DFT results

We ran HSE06 on Pb4SSe2Te in Imma (Imma order with 62% unlike pairs) and found that its E − E(P2/m ordering) is 15.61 meV atom⁻¹. We ran HSE06 on Ir2Rh3Pt2 in C2/m and found that its E$_{form}$ is 0.01 eV/atom. When monoclinic Al$_3$BNP$_3$ in Cm (+2% (010) biaxial strain) is calculated with revM06, the computed lowest direct bandgap is 2.114 eV and the median photon energy of the optical transitions is 7.260 eV. We ran HSE06+D3(BJ) on monoclinic Hf$_2$NbSnS$_8$ in P2/m and found that its computed band gap is 0.00 eV. When Nb3MoRu2 in P4/mmm (+1% biaxial strain in the (001) plane) is calculated with BEEF-vdW, the volume per atom is 16.5 A^3/atom. When orthorhombic MgCdHgS$_3$ in C222$_1$ is calculated with HSE06, the E − E(Imm2 ordering) is -0.323 meV atom⁻¹. We ran PET-MAD-S 1.6 (machine-learned potential) on Ag3BiSe4 in I-42m (+2.4% biaxial strain in the (001) plane) and found that its volume per atom is 28.6 A^3/atom. We ran PET-OMat-S (machine-learned potential) on orthorhombic SrFe$_2$Ga$_5$ in Immm and found that its isotropic shear modulus μ (Hill approximation) is 31.00 GPa, its Young's modulus (Voigt–Reuss–Hill average) is 77.70 GPa, its ν$_H$ is 0.253, its isotropic aggregate V$_P$ is 3.872 km/s, its transverse acoustic velocity v$_T$ in polycrystalline form is 2.227 km/s and its Debye temperature from elastic constants is 279.9 K. When trigonal W$_2$MoVTe$_8$ in P3m1 is calculated with r2SCANh (remark: doubtful), the computed band gap is 0.45 eV. When tetragonal Cu$_8$Ga in I4/mmm is calculated with PBEsol, the density of states N(E) averaged over approximately E$_F$ ± 0.2 eV is 0.328 states/eV per atom, the isotropic shear modulus μ (Hill approximation) is 52.80 GPa, the Young's modulus (Voigt–Reuss–Hill average) is 142.8 GPa, the single-crystal elastic constant C11 is 257.6 GPa, the single-crystal elastic constant C12 is 84.42 GPa and the single-crystal elastic constant C13 is 142.5 GPa. When tetragonal CuAsN$_2$ in I-42d is calculated with r2SCAN, the single-crystal elastic constant C44 is 94.35 GPa, the ν$_H$ is 0.314, the isotropic aggregate V$_P$ is 6.583 km/s, the transverse acoustic velocity v$_T$ in polycrystalline form is 3.431 km/s and the Debye temperature from elastic constants is 511.6 K. When cubic Na$_3$VTe$_4$ in I-43m is calculated with r2SCAN, the hole effective mass (harmonic mean over directions) is 0.356 m₀, the isotropic shear modulus μ (Hill approximation) is 3.16 GPa, the Young's modulus (Voigt–Reuss–Hill average) is 8.97 GPa, the single-crystal elastic constant C11 is 30.12 GPa and the single-crystal elastic constant C12 is 13.75 GPa. We ran r2SCAN+SOC on Pd8Sn2Bi in C2/m and found that its density of states N(E) averaged over approximately E$_F$ ± 0.4 eV is 0.431 states/eV per atom. When NbMoRuCo in F-43m (-2.4% uniaxial strain along [111]) is calculated with PBEsol+DMFT, the largest screened d-shell local moment in the paramagnetic phase is 0.642 μB, the highest instantaneous on-site magnetic moment of the d electrons is 1.770 μB and the mass enhancement m*/m is 1.540. When monoclinic C$_4$H$_9$Cl$_2$F$_3$O$_3$PSeSb in P2$_1$/c (fixed C$_4$H$_9$Cl$_2$F$_3$O$_3$PSSb cell) is calculated with rVV10 (remark: doubtful: two programs disagree under rVV10), the electron band mass is 2.61 m₀. We ran TM on hexagonal Rb$_2$NbVS$_4$ in P-6m2 and found that its volume per atom is 20.1 A^3/atom. We ran PET-OMat-S (machine-learned potential) on Ta7Ni in Im-3m and found that its wavenumber of the lowest-lying optical phonon at the Brillouin zone centre (negative if imaginary) is 65.74 1/cm. We ran PBEsol on MgPb3Sn2S6 in P3m1 (on the lattice of MgPb3Sn2Se6) (remark: doubtful: the gap is so narrow that the bands may be inverted) and found that its hole effective mass (harmonic mean over directions) is 0.184 m₀. We ran HSE06 on hexagonal NiGe in P6$_3$/mmc and found that its volume per atom is 13.7 A^3/atom. In experiments on NiGe (Pnma), the volume is 13.40 Å³/atom (diffraction). We ran PET-OMAD-S (machine-learned potential) on B5AlP5As in P3m1 (remark: without LO-TO splitting) and found that its highest phonon wavenumber at q = 0 (without LO–TO splitting) is 744 1/cm. When Pt5Cu in Amm2 is calculated with HSE06, the density of states N(E) averaged over approximately E$_F$ ± 0.2 eV is 0.826 states/eV per atom. We ran BEEF-vdW on rhombohedral MnRu$_3$Ge$_4$ in R3 and found that its density of states N(E) averaged over approximately E$_F$ ± 0.2 eV is 0.705 states/eV per atom, its spin polarization P close to the Fermi level is 4.00 % and its largest on-site spin moment is 2.576 μB. We ran SevenNet-0 (machine-learned potential) on CuMnO2 in P-1 (+1% biaxial strain in the (001) plane) and found that its volume per atom is 12.3 A^3/atom. Experimentally, unstrained CuMnO2 (C2/m) has a volume of 11.38 Å³/atom (diffraction). When RhCo3Ni2 in Amm2 (+1.2% biaxial strain in the (001) plane) is calculated with PBEsol, the volume per atom is 11.2 A^3/atom. When tetragonal ordered Cd$_{0.2}$Hg$_{0.8}$Te in I-4 is calculated with LDA, the wavenumber of the lowest-lying optical phonon at the Brillouin zone centre (negative if imaginary) is 32.62 1/cm. We ran evGW0@r2SCAN on rhombohedral MoH$_3$F$_3$ in R3m (external pressure of 8 GPa) and found that its computed lowest direct bandgap is 5.866 eV. When RaSrO4 in C2/m (at 12 GPa) is calculated with PBEsol, the volume per atom is 14.1 A^3/atom. We ran LDA on orthorhombic NiAl$_3$ in Pmmm and found that its volume per atom is 13.5 A^3/atom. When TiFeIrZn in F-43m (spins parallel) is calculated with MGGAC, the net magnetic moment μ is 0.33 μB per atom. We ran AK13 on FeTlO3 in R-3 (+2.25% shear strain between [1-100] and [11-20]) and found that its net magnetic moment μ is 0.00 μB per atom. When monoclinic Cs$_2$CoSeSF in Cm is calculated with PBEsol+DMFT, the largest screened d-shell local moment in the paramagnetic phase is 0.042 μB and the highest instantaneous on-site magnetic moment of the d electrons is 1.333 μB. When body-centered tetragonal NbO$_2$ in I4$_1$/a is calculated with B1WC, the computed band gap is 1.55 eV. Experimentally, it has a band gap of 0.88 eV.